{"formula": "Ga7P5Sb2", "sg": "R3m", "xc": "PBEsol", "remark": "without LO-TO splitting", "highest zone-center phonon frequency [cm-1]": 362}
{"formula": "Cu2HgGeS2Te2", "sg": "C2", "xc": "PBEsol", "remark": "without LO-TO splitting", "highest zone-center phonon frequency [cm-1]": 331}
{"formula": "MgVCl6", "sg": "R-3", "xc": "r2SCAN", "remark": "without LO-TO splitting", "highest zone-center phonon frequency [cm-1]": 335}
{"formula": "Ba3PtO4", "sg": "I4/mmm", "case": "+0.5% biaxial strain in the (001) plane", "xc": "r2SCAN", "remark": "without LO-TO splitting", "highest zone-center phonon frequency [cm-1]": 612}
{"formula": "BaSi2", "sg": "P4332", "case": "+2.4% biaxial strain in the (001) plane, other dimensions held", "experiment": "BaSi2 (orthorhombic, Pnma): highest zone-centre phonon = 486 cm⁻¹ (film, Raman microscopy)", "xc": "r2SCAN", "remark": "without LO-TO splitting", "highest zone-center phonon frequency [cm-1]": 324}
{"formula": "L12 Pd3Sn", "sg": "Pm-3m", "xc": "vdW-DF3-opt1", "remark": "without LO-TO splitting", "highest zone-center phonon frequency [cm-1]": 212}
{"formula": "LaCuOTe", "sg": "P4/nmm", "xc": "PBEsol", "remark": "without LO-TO splitting", "highest zone-center phonon frequency [cm-1]": 403}
{"formula": "RbLiWO4", "sg": "I-4", "case": "-3.6% [001] uniaxial strain", "xc": "HSE06", "remark": "without LO-TO splitting", "highest zone-center phonon frequency [cm-1]": 985}
{"formula": "LaHgHfP3", "sg": "P21/m", "xc": "MACE-MPA-0 (machine-learned potential)", "remark": "without LO-TO splitting", "highest zone-center phonon frequency [cm-1]": 315}
{"formula": "CoPt2Ni", "sg": "P2/m", "case": "(001) biaxial strain, ε = -1.2%", "xc": "SevenNet-l3i5 (machine-learned potential)", "remark": "without LO-TO splitting", "highest zone-center phonon frequency [cm-1]": 284}
{"formula": "Ba2TiZrO6", "sg": "Amm2", "xc": "PBEsol", "remark": "without LO-TO splitting", "highest zone-center phonon frequency [cm-1]": 711}
{"formula": "InSn", "sg": "P4/mmm", "xc": "SevenNet-0 (machine-learned potential)", "remark": "without LO-TO splitting", "highest zone-center phonon frequency [cm-1]": 48}
{"formula": "Mg3GaC", "sg": "Pm-3m", "xc": "vdW-DF2", "remark": "without LO-TO splitting", "highest zone-center phonon frequency [cm-1]": 511}
{"formula": "Mg3HgS4", "sg": "P-43m", "case": "+3% biaxial strain in the (110) plane, other dimensions held", "xc": "PBEsol", "remark": "without LO-TO splitting", "highest zone-center phonon frequency [cm-1]": 310}
{"formula": "Ra3SrSe4", "sg": "Cmmm", "xc": "PET-MAD-S 1.6 (machine-learned potential)", "remark": "without LO-TO splitting", "highest zone-center phonon frequency [cm-1]": 155}
{"formula": "Pd5GeP", "sg": "P4/mmm", "xc": "SevenNet-0 (machine-learned potential)", "remark": "without LO-TO splitting", "highest zone-center phonon frequency [cm-1]": 284}
{"formula": "Sc4AgZn", "sg": "P4/mmm", "xc": "MACE-MPA-0 (machine-learned potential)", "remark": "without LO-TO splitting", "highest zone-center phonon frequency [cm-1]": 170}
{"formula": "D022 NbPd3", "sg": "I4/mmm", "case": "+5.4% [110]/[001] shear strain", "xc": "r2SCAN", "remark": "without LO-TO splitting", "highest zone-center phonon frequency [cm-1]": 209}
{"formula": "SrScCuTe3", "sg": "Cmcm", "xc": "PBEsol", "remark": "without LO-TO splitting", "highest zone-center phonon frequency [cm-1]": 221}
{"formula": "HfPd6In", "sg": "P4/mmm", "xc": "HSE06", "remark": "without LO-TO splitting", "highest zone-center phonon frequency [cm-1]": 196}
{"formula": "In4Al2AsSb5", "sg": "P3m1", "case": "(0001) biaxial strain, ε = -1%", "xc": "PBEsol", "remark": "without LO-TO splitting", "highest zone-center phonon frequency [cm-1]": 315}
{"formula": "Sr3Se2Te", "sg": "P-3m1", "xc": "r2SCAN", "remark": "without LO-TO splitting", "highest zone-center phonon frequency [cm-1]": 177}
{"formula": "Pt4AgTiCu4", "sg": "Pmmm", "xc": "EAM (force field)", "remark": "doubtful: it relaxed to a cell whose proportions differ from the given one's by over 8%; without LO-TO splitting", "highest zone-center phonon frequency [cm-1]": 263}
{"formula": "GeSi2", "sg": "I-4m2", "case": "(001) biaxial strain, ε = -1%", "xc": "r2SCAN", "remark": "without LO-TO splitting", "highest zone-center phonon frequency [cm-1]": 494}